First-principles data

GGA-PBE run on Ga₂AlP₃ (gallium aluminum phosphide) (Imm2) finished: calculated energy gap = 1.7 eV
DFT-LDA run on beta-YDS (C2/m), (110) surface, slab thickness = 5.4 Å finished: calculated energy gap = 3.7 eV
LAK run on GeBi₂Se₄ (R3m) finished: calculated energy gap = 0.4 eV
PBE+D3(BJ) run on wurtzite aluminum arsenide (P6₃mc), (10-10) surface, slab thickness = 6.9 Å finished: calculated energy gap = 1.6 eV [expt.: bulk AlAs (F-43m): band gap = 2.16 eV (approximate)]
DFT-LDA run on C5Si3 (P3m1) finished: calculated energy gap = 1.1 eV
HSE06@PBE run on K₂TaBiO₆ (potassium tantalum bismuth oxide) (Fm-3m) finished: calculated energy gap = 1.9 eV
B3LYP run on Rb₂CdI₃Cl (Immm) finished: calculated energy gap = 3.2 eV
HSE06@PBE run on Cs₂PtC₂ (cesium platinum carbide) (P-3m1) finished: calculated energy gap = 2.0 eV
r2SCAN+SOC run on ThPd (Pnma), (001) surface, 5.8 Å film finished: calculated energy gap = 0.0 eV
PBE+D3(BJ) run on silicon nitride, (0001)-oriented film, thickness ≈ 7 Å, As substituted for the outermost N finished: calculated energy gap = 1.2 eV
PBE+D3(BJ) run on GeSiO4 (P21), (100) surface, 4.4 Å film finished: calculated energy gap = 4.3 eV
GGA-PBEsol run on GeSc2SeTe3 (Imm2) finished: calculated energy gap = 0.2 eV
DFT-LDA run on SiGeCO₆ (P2) finished: calculated energy gap = 4.9 eV
GGA-PBE run on Li₃Mo₂AlO₆ (lithium molybdenum aluminum oxide) (C2/m), (100) surface, slab thickness = 9.0 Å finished: calculated energy gap = 0.0 eV
DFT-LDA run on SnSSe (I4₁md), (110) surface, slab thickness = 5.3 Å finished: calculated energy gap = 0.6 eV [expt.: SnSSe (alloy, P-3m1): band gap = 1.59 eV (nanostructure, diffuse reflectance)]
r²SCAN run on SnGeS4 (I41/a), sheet, 3 layers finished: calculated energy gap = 1.5 eV
GGA-PBE run on ordered HgS₀.₅Se₀.₅ (Cm), (010) surface, slab thickness = 4.3 Å finished: calculated energy gap = 1.5 eV
DFT-LDA run on Bi2O2Se (I4/mmm) finished: calculated energy gap = 0.3 eV
r²SCAN run on ordered Sn₀.₅Si₀.₅O₂ (Cmmm), (010) surface, slab thickness = 13.0 Å finished: calculated energy gap = 2.3 eV
HSE06@PBE run on ordered Hf₀.₅Zr₀.₅O₂ (P2₁/m), (010) surface, slab thickness = 5.4 Å finished: calculated energy gap = 4.9 eV
GGA-PBE run on ordered In₀.₅Ga₀.₅As₀.₅Sb₀.₅ (P3m1), (11-20) surface, slab thickness = 8.7 Å finished: calculated energy gap = 0.9 eV
RPBE run on Ge4Te3S (Pm-3m) finished: calculated energy gap = 0.0 eV
r²SCAN run on HfZrN2 (P-6m2), (11-20) surface, 9.5 Å film finished: calculated energy gap = 0.0 eV
GGA-PBE run on ε-Ag3Sn (Pmmn), (100) surface, 12.2 Å film finished: calculated energy gap = 0.0 eV [expt.: bulk Ag3Sn (Pmmn): band gap = 0 eV (a metal, no gap)]